Li2AgSb (F-43m): calculated and measured properties

Lattice constant a. Calculations give 6.602 Å with DFT-r2SCAN and 6.545 Å with DFT-PBEsol. Measurements give 6.583 Å (diffraction).

Volume. Calculations give 17.75 Å³/atom with r²SCAN+D4, 17.53 Å³/atom with DFT-PBEsol, 18.09 Å³/atom with DFT-r2SCAN, 18.1 Å³/atom with PET-MAD-S 1.6 (machine-learned potential), 18.13 Å³/atom with MACE-MPA-0 (machine-learned potential), 18.09 Å³/atom with DFT-HSE06, 17.56 Å³/atom with PET-OMAD-S (machine-learned potential), 18.41 Å³/atom with DFT-PBE, 18.46 Å³/atom with PET-OMat-S (machine-learned potential), 17.83 Å³/atom with r²SCAN+rVV10, 17.09 Å³/atom with DFT (LDA) and 17.67 Å³/atom with AFQMC on the volume (with the RPA's size correction). Experiment gives 17.83 Å³/atom (diffraction).